compound	symmetry	system	method	remark	result	measured
full-Heusler Co2MnGe	-	+1.6% biaxial strain parallel to (001), zero out-of-plane strain	TASK	doubtful: the run may have ended in a false, metastable or unconverged electronic or spin state	density of electronic states g(E) within roughly 0.2 eV on either side of the Fermi level 0.532 states/eV per atom; mean magnitude of the group velocity on the Fermi surface 4.141 10⁵ m/s; electron spin polarization in an energy window around EF -12.92 %; maximum local spin moment 3.564 μ_B	unstrained Co2MnGe (Fm-3m): ordered moment 3.25 μB (for Mn, XMCD)
La2AgPb	Fm-3m	-	r2SCAN+rVV10	-	density of electronic states g(E) within roughly 0.2 eV on either side of the Fermi level 1.037 states/eV per atom; mean magnitude of the group velocity on the Fermi surface 2.268 10⁵ m/s	-